Computed values

Q: What does revPBE give for RuCuAl4 in R-3m?
A: The theoretical band gap is 0.00 eV.

Task: estimate the DFT-PBEsol result for CdMg2O6Zn3 in Cm.
Answer: theoretical band gap 0.80 eV

Q: What does DFT-PBEsol give for a slab cut parallel to the (100) plane of AlGaN2 (film thickness ca. 10 Å, Miller–Bravais indices {11-20} in the hexagonal parent, Sc substitution at the outermost Al positions)?
A: The theoretical band gap is 2.29 eV.

Q: What does DFT (LDA) give for BiBr6Sb in C2?
A: The theoretical band gap is 2.16 eV.

Task: estimate the DFT-PBE result for double perovskite La2LiO6Ru (remark: not the ground state).
Answer: theoretical band gap 0.39 eV

Task: estimate the PBE+D3 result for Bi2O2Te in Fmmm.
Answer: theoretical band gap 0.00 eV

Q: What does DFT-PBEsol give for Ga2GeNa2O12Si3 in P1?
A: The theoretical band gap is 3.89 eV.

Q: What does HSE06@PBE give for the (110) surface of SnO2 in I-42d (8.3 Å film)?
A: The theoretical band gap is 3.12 eV.
When bulk SnO2 (P42/mnm) is measured, the band gap is 3.64 eV.

Task: estimate the DFT-r2SCAN result for the (311) surface plane of Al2Pd in Fm-3m (7.1 Å thick film).
Answer: theoretical band gap 0.00 eV

Q: What does PBE0@PBE give for the (11-20) surface plane of hexagonal CdTe (11.7 Å thick film)?
A: The theoretical band gap is 2.72 eV.
Experiment gives CdTe (P63mc) a band gap of 1.47 eV (film, UV-Vis absorption).

Q: What does DFT-r2SCAN give for CdMgS3Zn in C2221?
A: The theoretical band gap is 2.68 eV.

Q: What does DFT (LDA) give for the (001) surface plane of GeO4Ti in I41/a (10.2 Å thick film)?
A: The theoretical band gap is 2.45 eV.